First-principles data

crystal & space group & case & functional & remark & computed energy gap [eV] & measured \\
\hline
Sn$_{3}$Ge$_{3}$C$_{2}$ & R3m & - & PBEsol & - & 0.0 & - \\
Sn$_{2}$MgO$_{3}$(010) & P2$_{1}$/m & 4.0 Å thick film & LAK & - & 2.8 & - \\
Sr$_{3}$BaF$_{4}$Cl$_{4}$ & I4mm & - & HSE06@PBE & - & 7.2 & - \\
In4Se3S & Cm & - & LDA & - & 0.2 & - \\
SnGeSi$_{18}$ & Cm & - & GFN1-xTB (tight binding) & - & 0.3 & - \\
KO$_{4}$Br(001) & I4$_{1}$/a & 13.0 Å thick film & HSE06@PBE & - & 5.2 & - \\
GaAl$_{2}$InAs$_{3}$Sb(010) & Cm & 6.2 Å thick film & PBEsol & - & 0.2 & - \\
WMoTe$_{4}$ & C2/m & - & LDA & - & 0.8 & - \\
RuSrBaO$_{4}$ & I4mm & - & PBE & - & 0.0 & - \\
NbSTe & R3m & freestanding sheet, thickness of 2 layers & PBE+D3(BJ) & - & 0.0 & - \\
Al$_{2}$NP & P3m1 & - & HSE06 & - & 0.4 & - \\
GaIn$_{2}$Te$_{2}$S$_{2}$ & Pm & - & HSE06 & - & 0.0 & - \\
HfGeO4 & I41/a & (001) surface, 10.6 Å film & PBE & - & 3.5 & - \\
zircon-type VBiO$_{4}$ & - & - & HSE06 & - & 3.7 & - \\
HfZrO4 & Pc & (010) surface, 5.0 Å film & HSE06@PBE & - & 5.2 & - \\
ZnLi$_{2}$Ge$_{2}$O$_{6}$ & P2 & - & PBE0@PBE & - & 5.4 & - \\
cubic K2SiF6 & Fm-3m & - & HSEsol & - & 9.9 & optical gap = 9.6 eV (powder, 7.3 K, exciton peak in synchrotron VUV luminescence excitation spectrum) \\
ZrHf$_{2}$CN$_{2}$(110) & I4mm & 6.8 Å thick film & r²SCAN & - & 0.0 & - \\
ScYF$_{6}$ & Fm-3m & - & HSE06 & - & 9.4 & - \\
Ga$_{3}$InAs$_{2}$Sb$_{2}$(11-20) & P3m1 & 6.4 Å thick film & PBE & - & 0.5 & - \\
HgGeSe$_{2}$(100) & Pmn2$_{1}$ & 9.8 Å thick film & HSE06 & doubtful & 0.8 & - \\
HfS$_{2}$ & - & freestanding sheet & vdW-DF-cx & - & 1.3 & - \\
BiSb$_{3}$Se$_{4}$Te$_{2}$ & Pm & freestanding sheet, 1L & r²SCAN & - & 1.2 & - \\
Tc$_{2}$NbTa & - & (110) surface slab, thickness ≈ 9 Å, Hf substituted for the outermost Ta & PBEsol & - & 0.0 & - \\